* triclinic C2H8ClN5O (P-1): r2SCAN+D3(BJ) (remark: doubtful: the result may have an error that comes from the set-up or the analysis) CBM effective mass 4.63 m0
* orthorhombic ScSe3 (Cmcm), -1.2% uniaxial strain parallel to [010]: SOGGA density of states within about 0.2 eV of the Fermi energy 0.206 states/eV per atom
* tetragonal MgZnSe2 (P4/mmm): DFT (PBEsol) density of states within about 0.2 eV of the Fermi energy 0.287 states/eV per atom, average Fermi velocity 3.176 10⁵ m/s, Voigt–Reuss–Hill shear modulus 40.21 GPa, Young's modulus (Voigt–Reuss–Hill average) 101.9 GPa, elastic tensor component C11 125.1 GPa, elastic tensor component C12 47.86 GPa
* hexagonal SmAgPb (P63mc): rMS-RPBEl net magnetic moment μ 1.91 μ_B/atom
* cubic cadmium oxide (CdO) (Fm-3m), -4.5% uniaxial strain parallel to [001]: HSE06 hybrid DFT (remark: doubtful) calculated minimum vertical band gap 2.207 eV [measured: unstrained CdO (Fm-3m): smallest direct gap = 2.3 eV (approximate)]
* cubic TaNiCo4 (F-43m): r2SCAN meta-GGA (remark: doubtful) Voigt–Reuss–Hill shear modulus 80.85 GPa, Young's modulus (Voigt–Reuss–Hill average) 215.4 GPa, elastic tensor component C11 308.7 GPa, elastic tensor component C12 165.8 GPa, elastic tensor component C44 87.82 GPa, Poisson's ratio (Voigt–Reuss–Hill average) 0.332
* cooperite (platinum(II) sulfide), (001) plane strained biaxially by +1.5%: GW (G0W0@PBE) calculated band gap 1.18 eV [measured: PtS (tetragonal, B17, P42/mmc): band gap = 0.64 eV (polycrystal, thermal gap, p-type)]
* hexagonal Ni2SnSb (P-6m2): HSE06 hybrid DFT (remark: doubtful: it includes the strain energy of another functional's geometry) formation enthalpy -0.35 eV per atom
* tetragonal FePt6Ni (P4/mmm), (001) plane strained biaxially by +3%: DFT (PBEsol) net magnetic moment μ 0.18 μ_B/atom
* beta-lithium orthotantalate, -2% uniaxial strain parallel to [100]: HSE06 hybrid DFT atomic volume 9.3 A^3/atom [measured: unstrained Li3TaO4 (C2/c): volume = 9.39 Å³/atom (diffraction)]
* WAlO4 (C2/m), -1.2% biaxial strain in the (001) plane: r2SCAN meta-GGA (remark: doubtful) hole effective mass mh* harmonically averaged over directions 4.744 m0
* rhombohedral Sc2AsSb (R-3m): DFT (PBEsol) density of states within about 0.2 eV of the Fermi energy 0.199 states/eV per atom, average Fermi velocity 6.691 10⁵ m/s, Voigt–Reuss–Hill shear modulus 44.09 GPa, Young's modulus (Voigt–Reuss–Hill average) 112.1 GPa, ΔE relative to P63/mmc 6.98 meV atom⁻¹, Poisson's ratio (Voigt–Reuss–Hill average) 0.271